Computed values

Sr2AuAs (strontium gold arsenide) (No. 160); GGA-PBEsol; theoretical band gap 0.2 eV
W2P3 (tungsten phosphide) (No. 194); LDA; volume 15 Å³/atom
CaMoN2 (calcium molybdenum nitride) (No. 194); SOGGA11; theoretical band gap 0.0 eV
CaZnGe (calcium zinc germanide) (No. 194), lattice fixed to that of CaZnSi; LDA (VWN); theoretical band gap 0.0 eV
Cd2Pb2S3Te (No. 8); HSE; theoretical smallest direct gap 1.720 eV
Cu3Au-type MgPt3; GGA-PBEsol; formation energy -0.6 eV/atom [lab value: formation enthalpy -178 kJ/mol (powder, 298 K, solution calorimetry in tin)]
CsCl-type MnNi, +4.5% strain applied along the [111] axis; WC; density of states within about 0.2 eV of the Fermi level 0.780 states/eV per atom; mean Fermi velocity 3.279 10⁵ m/s; spin polarisation near the Fermi level -59.08 %; largest spin moment on one atom 3.511 μB
BBrMg2N2 (No. 15), at 8 gigapascals; r²SCAN; longest distance from B to its first shell of neighbours 1.322 Å; change in volume -10.80 %
Cs2RbIrH6 (cesium rubidium iridium hydride) (No. 225); HSE; theoretical band gap 4.1 eV
KTe (potassium telluride) (No. 55), lattice fixed to that of RbTe; GGA-PBEsol (remark: without LO-TO splitting); highest zone-center phonon 148 cm-1
Ag-Al compound AgAl7 (No. 123); PET-OMAD-S (machine-learned potential); bulk modulus 84 GPa
Ca3PtO4 (calcium platinum oxide) (No. 139); r²SCAN; formation energy -2.4 eV/atom